| Crystal | Space group | System | Method | Remark | Result | experiment |
|---|---|---|---|---|---|---|
| Al3In3P4As2 | Cm, monoclinic | -0.8% biaxial strain parallel to (010) | PBEsol | - | hole mass (harmonic mean over directions) 0.306 m_e; energy relative to the unstrained cell 1.303 meV/atom; mean in-plane stress, positive in tension -1.093 GPa | - |
| SnZr2HfO8 | Amm2, orthorhombic | +1% biaxial strain parallel to (010), zero out-of-plane strain | CHGNet 0.3.0 (machine-learned potential) | - | energy relative to the unstrained cell 2.155 meV/atom; mean in-plane stress, positive in tension 2.829 GPa | - |
| silver (Ag) | Cmcm, orthorhombic | - | PBE | - | volume 18.8 Å³/atom | Ag (Fm-3m): volume = 17.05 Å³/atom (293 K, diffraction) |
| YLaF6 | P2/m, monoclinic | - | PBE0 | - | calculated smallest direct gap 10.06 eV | - |
| Mo2N | I41/amd | +1.5% biaxial strain in the (001) plane | PBEsol | - | density of states within about 0.2 eV of the Fermi level 0.676 states/eV per atom; energy relative to the unstrained cell 8.042 meV/atom; mean in-plane stress, positive in tension 7.282 GPa | - |
| GeSi2O6 | C2, monoclinic | - | PBE | - | mean distance from the Ge site to its 4 nearest neighbours 1.753 Å | - |
| NbAlC2 | P6_3mc, hexagonal | at the lattice parameters of GaNbC2 | PBE | - | electron effective mass 0.36 m_e | - |
| SnSi5Ge6 | Pm, monoclinic | +5.4% shear deformation between [010] and [100] | PBE | - | mean distance to the nearest neighbour 2.425 Å; shortest distance from Ge to its first shell of neighbours 2.385 Å; longest distance from Ge to its first shell of neighbours 2.637 Å | - |
| Ni5FeO8 | R-3m, rhombohedral | - | PBE+U | - | magnetic moment 0.29 μB/atom | - |
| Zr2SnCaO6 | P4/mmm, tetragonal | - | PBE | - | calculated band gap 2.70 eV | - |
| Hf3ZrO8 | P-4m2 | - | PBE | - | volume 11.4 Å³/atom | - |
| FeNi3 | R-3m, rhombohedral | - | LAK | - | magnetic moment 1.25 μB/atom | FeNi3 (Pm-3m): saturation moment per atom = 1.183 μB (magnetic induction) |
| SnFe3 | Fm-3m, cubic | - | WC | - | volume 13.3 Å³/atom | SnFe3 (P63/mmc): volume = 13.98 Å³/atom (diffraction) |
| CoIrSi4 | R-3m, rhombohedral | at a pressure of 2 GPa | PET-OMAD-S (machine-learned potential) | - | volume 13.7 Å³/atom | - |
| PbMgIn2 | P6_3/mmc, hexagonal | - | PBE | doubtful: the k-mesh, or the interpolation on it, may be too coarse | density of states within about 0.2 eV of the Fermi level 0.401 states/eV per atom | - |
| ordered ZnS0.5Se0.5 | R3m, rhombohedral | - | LDA | - | electron effective mass 0.13 m_e | - |